First-principles data

Au (Fm-3m) was studied in revPBE, where its density of states within about 0.2 eV of the Fermi level equals 0.289 states/eV per atom, its mean Fermi velocity equals 13.55 10⁵ m/s, its shear modulus (Hill average) equals 22.18 GPa, its Young's modulus (Hill average) equals 62.92 GPa, its elastic constant C11 equals 142.0 GPa and its elastic constant C12 equals 121.0 GPa. Measurements on it find a shear modulus of 28.5 GPa (polycrystal, hard drawn), a Young's modulus of 80 GPa (fcc, 293 K), a C11 of 186 GPa (single crystal, 298 K, adiabatic) and a C12 of 162.98 GPa (single crystal, 296.5 K). Within B3LYP, CsZnCl3 (R-3m) is found to have a calculated smallest direct gap of 4.995 eV. Within LDA, B1 InN is found to have a formation energy of -0.03 eV/atom. In the lab, InN (P63mc) shows a formation enthalpy of -17 kJ/mol, or -0.089 eV/atom (298 K, Barin thermochemical tables). Within GGA-PBE, dwornikite (H2NiSO5) (+2% uniaxial strain along [001], other dimensions held) (remark: doubtful) is found to have a mean electron effective mass of 4.67 m_e. hexagonal MoY2N2O2 (P-6m2) (at 2.5 GPa) was studied in GGA-PBE, where its net magnetic moment equals 0.12 μB/atom. Within PET-OMat-S (machine-learned potential), monoclinic Pt3CoSi4 (Pm) is found to have a formation energy of -0.64 eV/atom. B1 MgO (-1.5% uniaxial strain along [110]) was studied in GLLB-SC, where its mean electron effective mass equals 0.41 m_e. Within GGA-PBE, tetragonal TiZrN2 (P4/mmm) (remark: doubtful: it includes the strain energy of another functional's geometry) is found to have an energy relative to the C2/m structure of 14.36 meV/atom. Within WC, tetragonal Al2TlP3 (I-4m2) is found to have a calculated band gap of 0.94 eV. Within SevenNet-0 (machine-learned potential), inverse perovskite AlTi3N (at 1.5 GPa) is found to have a volume of 13.9 Å³/atom. rhombohedral Ta2Ti2HfN5 (R3m) was studied in MACE-MPA-0 (machine-learned potential) (remark: without LO-TO splitting), where its highest zone-center phonon frequency equals 534 cm-1. rhombohedral ZrAl2BaO6 (R32) was studied in HSE06@PBE, where its calculated band gap equals 5.00 eV. cubic SrTiO3 (Pm-3m) (+1.5% biaxial strain in the (111) plane, other dimensions held) was studied in rigid-ion Morse (force field), where its energy relative to the unstrained cell equals 6.849 meV/atom and its mean in-plane stress, positive in tension equals 5.846 GPa. Within GGA-PBEsol, rhombohedral Ta2LiKO6 (R32) is found to have a volume of 12.0 Å³/atom. Within GGA-PBEsol, hexagonal RuMoNb2Ta2N6 (P-6) is found to have a volume of 11.1 Å³/atom. Within GGA-PBEsol, monoclinic NiSrSi2O6 (C2/c) (on the lattice of CaNiSi2O6) is found to have a mean electron effective mass of 2.60 m_e. cubic NiPdSi (F-43m) was studied in vdW-DF-cx, where its density of states at the Fermi level equals 0.582 states/eV per atom and its mean Fermi velocity equals 6.929 10⁵ m/s. Within MACE-MPA-0 (machine-learned potential), hexagonal Sn2Cu3Ag3 (P-6m2) is found to have an elastic constant C44 of 27.05 GPa, a Poisson's ratio (Hill average) of 0.368, a longitudinal speed of sound in a polycrystal of 3.431 km/s, a transverse speed of sound in a polycrystal of 1.566 km/s and an elastic Debye temperature of 204.1 K. trigonal Co2Ir (P3m1) was studied in GGA-PBEsol, where its net magnetic moment equals 0.00 μB/atom. orthorhombic In2GaY2As (Amm2) (at 0.5 GPa) was studied in LDA, where its density of states within about 0.2 eV of the Fermi level equals 0.369 states/eV per atom. Within HSE06@PBE, a freestanding sheet of PbO (-1.5% uniaxial strain in its plane, at right angles to a shortest lattice vector) is found to have an ionization energy of 5.39 eV. Within GGA-PBEsol, hexagonal Co6LuGe6 (P6/mmm) is found to have a formation energy of -0.34 eV/atom. Within MACE-MPA-0 (machine-learned potential), rhombohedral InAlPBi (R3m) (-1.5% biaxial strain in the (0001) plane) is found to have a volume of 29.1 Å³/atom. orthorhombic SbNbS4 (Cmmm) was studied in GGA-PBE, where its density of states within about 0.2 eV of the Fermi level equals 0.296 states/eV per atom. cubic HfO2 was studied in PBEsol0, where its calculated smallest direct gap equals 6.128 eV. Experiment gives HfO2 (monoclinic, P21/c) a smallest direct gap of 5.61 eV (powder, 300 K, diffuse reflectance). hexagonal ZnHgSe2 (P63mc) was studied in vdW-DF2, where its calculated band gap equals 0.00 eV. Within vdW-DF, tetragonal PdCo (P4/mmm) (+1% biaxial strain in the (001) plane) is found to have a net magnetic moment of 1.09 μB/atom. Experiment gives unstrained PdCo (phase not stated) a saturation moment per atom of 1.16 μB. TiTaO4 (Cmmm) (at 2.5 GPa) was studied in GGA-PBEsol, where its lattice constant a equals 6.602 Å, its lattice constant b equals 6.727 Å, its lattice constant c equals 2.975 Å, its density equals 7.361 g/cm³, its mean distance to the nearest neighbour equals 1.989 Å and its shortest distance from O to its first shell of neighbours equals 1.982 Å. trigonal In2Cd2O5 (P-3m1) (at 4 GPa) was studied in vdW-DF2, where its volume equals 14.1 Å³/atom. orthorhombic WNbCN (Pmm2) (+2.25% shear strain between [001] and [010]) was studied in r²SCAN, where its density of states within about 0.2 eV of the Fermi level equals 0.105 states/eV per atom. tetragonal NbAlO4 (P-4m2) (at 5 GPa) was studied in GGA-PBEsol (remark: doubtful), where its hole mass (harmonic mean over directions) equals 1.054 m_e. monoclinic In2CdMg2SiO8 (Cm) (+0.8% biaxial strain in the (001) plane) was studied in r²SCAN, where its volume equals 12.0 Å³/atom.